## monoclinic zirconium vanadium molybdenum silicide ZrVMoSi₆ (space group P2), under biaxial strain of +0.8% in the (001) plane
PET-MAD-S 1.6 (machine-learned potential) results
volume: 14 Å^3/atom

## ZnC$_{2}$Se$_{2}$ (space group Pc, no. 7), at 6 GPa
DFT (LDA) results
volume: 14 Å^3/atom

## Ba$_{2}$ZrTiO$_{6}$ (space group P4/mmm, no. 123), at 5 GPa
rigid-ion Morse (force field) results
volume: 13 Å^3/atom

## wurtzite ZnS (space group P6$_{3}$mc, no. 186)
DFT-PBEsol results
volume: 19 Å^3/atom
measured: volume = 19.81 Å³/atom (diffraction)

## TlBiS$_{2}$ (space group R$\bar{3}$m, no. 166), at 1.5 GPa
PET-OMAD-S (machine-learned potential) results
volume: 25 Å^3/atom
measured: TlBiS2 (R-3m) at ambient pressure: volume = 26.59 Å³/atom (295 K, diffraction)

## GeSi$_{2}$ (space group P$\bar{3}$m1, no. 164), +1.2% biaxial strain in the (0001) plane
DFT-PBEsol results
volume: 21 Å^3/atom

## NiAsVO$_{5}$ (space group C2/c, no. 15)
PBE+U results
volume: 12 Å^3/atom

## MgMnSe$_{2}$ (space group Cm, no. 8), +1% biaxial strain in the (001) plane
PET-OMat-S+D3(BJ) (machine-learned potential) results
volume: 25 Å^3/atom

## ordered NbAs$_{0.25}$P$_{0.75}$ (space group C2, no. 5), +1.6% biaxial strain in the (001) plane
BLYP results
volume: 18 Å^3/atom

## CdSnO2 (space group P4/nmm)
revPBE+D3 results
volume: 16 Å^3/atom

## K$_{2}$TaNbO$_{6}$ (space group R3m, no. 160), at 4 GPa
PET-OMat-S+D3(BJ) (machine-learned potential) results
volume: 13 Å^3/atom

## InAg$_{3}$Li$_{4}$S$_{4}$ (space group P$\bar{4}$3m, no. 215)
DFT-PBEsol results
volume: 19 Å^3/atom